Computed values

Compound & Symmetry & Case & Theory & Remark & Result & measured \\
\hline
Bi$_{28}$Mo$_2$O$_{47}$ & P1 & Sn$_\text{Bi}$ & r²SCAN, against HSE06's band edges & - & donor ionization energy 1.10 eV; E$_A$ − E$_V$ 1.59 eV; depth of the deepest CTL from the closest band edge 1.10 eV; defect emission peak energy 0.44 eV; defect capture barrier E$_b$ (classical) 0.04 eV & - \\
CsAgZrTe$_3$ & P2$_1$/m & - & the study of doping limits (r²SCAN+rVV10, against HSE06's band edges) & - & n-type pinning energy below the CBM -0.285 eV; Fermi-level limit for hole doping, measured upward from the top of the valence band -0.59 eV & - \\
Ag$_2$CdGeSe$_3$S & Cm & (001) surface & HSE06, as a correction to r²SCAN+rVV10 & - & ionization potential from the HSE06 hybrid functional 5.42 eV; E$_{vac}$ − E$_{CBM}$ (HSE06, most stable face) 4.30 eV & - \\
Cu2InAlSe4 & I-4 & (101) surface & r²SCAN+rVV10 & - & semi-local DFT electron affinity (EA) 4.53 eV; IE (semilocal DFT) 5.24 eV & - \\
LiCoN & Pmma & - & r2SCAN & - & compression modulus 91 GPa & - \\
CaMg2Bi2 & P3m1 & - & r2SCAN & - & volume 30.5 A^3/atom & CaMg2Bi2 (P-3m1): volume = 29.76 Å³/atom (diffraction) \\
orthorhombic antiperovskite Ba$_3$SiO & - & P$_\text{O}$ & a hydrogen-like model (on r²SCAN+rVV10's band mass) & a hydrogen-like estimate & E$_A$ − E$_V$ 0.01 eV; depth of the deepest CTL from the closest band edge 0.01 eV & - \\
BaGa$_2$As$_2$ & P2$_1$/c & - & HSE06 & - & calculated band gap 1.68 eV & - \\
GdI$_3$ (gadolinium iodide) & C2/m & - & r²SCAN+rVV10 & - & exfoliation energy normalised by in-plane area 11.2 meV Å⁻² & - \\
Ca2IrO5 & Pnma & - & r²SCAN+rVV10 & - & net magnetization 0.00 μB/atom & - \\
Ga2SeS2 & I41md & - & r²SCAN+rVV10 & - & compression modulus 33 GPa & - \\
Fe$_4$Si & I4/m & - & r2SCAN & - & largest site-resolved magnetic moment 2.63 Bohr magnetons; net magnetization 2.02 T; abs((N_↑ − N_↓)/(N_↑ + N_↓)) at E$_F$ 25 %; ferromagnetic stabilization energy relative to the lowest competing magnetic order 151 meV per magnetic atom & - \\
Zr$_6$AlTe$_2$ & P$\bar{6}$2m & (21$\bar{3}$0) surface & r2SCAN & - & surface energy γ 1.33 J m⁻² & - \\
Pd$_2$CdAl & P4/mmm & - & r2SCAN & - & ΔE$_f$ -0.72 eV per atom & - \\
Mn$_3$CrS$_6$ & R$\bar{3}$ & - & r2SCAN & - & calculated band gap 0.00 eV & - \\
Y$_3$Pt$_5$Cu$_2$ & P4/mbm & (310) surface & r2SCAN & perhaps lowered by a distortion & surface energy γ 1.48 J m⁻² & - \\
Ag$_8$Mg$_3$PdGa$_4$F$_{28}$ & P1 & - & r2SCAN & the magnetic order is undecided & net magnetization 0.05 μB/atom & - \\
ThMgIn2 & P4/mmm & - & r2SCAN & - & compression modulus 66 GPa & - \\
NbRe & Cmmm & (001) surface & r2SCAN & - & surface energy γ 3.12 J m⁻² & - \\
CsYHgSe3 & Cmcm & - & r²SCAN+rVV10 & - & volume 30.9 A^3/atom & volume = 30.65 Å³/atom (153 K, diffraction) \\
Eu$_4$H$_9$ & I4/mmm & (110) surface & r2SCAN & - & surface energy γ 0.73 J m⁻² & - \\
Sm$_2$Ta$_2$O$_7$Cl$_2$ & C2/m & - & r2SCAN & - & density 7.48 g/cm3; decomposition energy ΔE$_d$ (compound minus competing phases) -14 meV atom⁻¹ & - \\
AcAgBi$_2$ & P4/nmm & - & r²SCAN+rVV10 & - & volume 30.0 A^3/atom & - \\
Lu$_{12}$TaSb$_3$O$_{28}$ & C2/m & - & r²SCANh & - & ΔE$_f$ -3.34 eV per atom & - \\